SnTaTe4 (No. 10)
functional: r2SCAN+D3(BJ)
remark: doubtful: it includes the strain energy of another functional's geometry
formation energy: -0.3 eV per atom

BrI2PbRb (No. 123)
functional: PBE
remark: doubtful: it includes the strain energy of another functional's geometry
formation energy: -1.2 eV per atom

C3NNb4 (No. 221)
functional: r2SCAN
formation energy: -0.8 eV per atom

Cr3NiBi4 (P-3m1)
functional: r2SCAN
formation energy: 0.1 eV per atom

ZrSe2 (Pa-3)
functional: MACE-MPA-0 (machine-learned potential)
remark: doubtful: it includes the strain energy of another functional's geometry
formation energy: -1.0 eV per atom

As3GaN4 (No. 156)
functional: PET-MAD-S 1.6 (machine-learned potential)
formation energy: 0.4 eV per atom

GeLa2O6Pt (No. 148)
functional: AM05
remark: doubtful: it includes the strain energy of another functional's geometry
formation energy: -2.1 eV per atom

TiNiSi4 (Amm2)
functional: PBE
formation energy: -0.2 eV per atom

MgNb3 (Fm-3m)
functional: r2SCAN
remark: doubtful: it includes the strain energy of another functional's geometry
formation energy: 0.3 eV per atom

cubic Cr2CuO4
functional: PBE
remark: doubtful: it includes the strain energy of another functional's geometry
formation energy: -1.6 eV per atom
measured: Cr2CuO4 (I41/amd): formation enthalpy = -1293 kJ/mol (298 K)

NbTaC2 (R3m)
functional: PBEsol
formation energy: 0.0 eV per atom

HfSe2SnTe2, ultrathin sheet
functional: PBE
formation energy: -0.6 eV per atom

2H-CSi, starting from the wurtzite structure
functional: LDA
formation energy: -0.3 eV per atom
measured: CSi (β, cubic, F-43m): formation enthalpy = -65.3 kJ/mol (298 K)

FeNi (No. 221)
functional: LDA
formation energy: 0.1 eV per atom

ZrTi2Cd2Sn2 (Fmmm)
functional: LAK
remark: doubtful: it includes the strain energy of another functional's geometry
formation energy: 0.0 eV per atom

Cu3In2Li (No. 194)
functional: PBE
formation energy: 0.1 eV per atom

BiMnO3 (No. 161)
functional: rev-vdW-DF2
formation energy: -1.6 eV per atom

NiRuSi2 (No. 4)
functional: r2SCAN
remark: doubtful: it includes the strain energy of another functional's geometry
formation energy: -0.6 eV per atom

CaAgO2 (Cmme)
functional: r2SCAN+rVV10
remark: doubtful: it includes the strain energy of another functional's geometry
formation energy: -1.8 eV per atom

CNbV (No. 10)
functional: SCAN
remark: doubtful: it includes the strain energy of another functional's geometry
formation energy: -0.5 eV per atom

AlRu (No. 198)
functional: PET-OMat-S (machine-learned potential)
formation energy: -0.5 eV per atom
measured: AlRu (Pm-3m): formation enthalpy = -124 kJ/mol (give or take 0.017, by direct synthesis calorimetry)

SnSi4C5 (R3m)
functional: PET-MAD-S 1.6 (machine-learned potential)
formation energy: 0.0 eV per atom

Cd5Se2Te3 (Cm)
functional: PET-OMAD-S (machine-learned potential)
formation energy: -0.4 eV per atom

Mg2O6SnTi (No. 25)
functional: LAK
formation energy: -2.5 eV per atom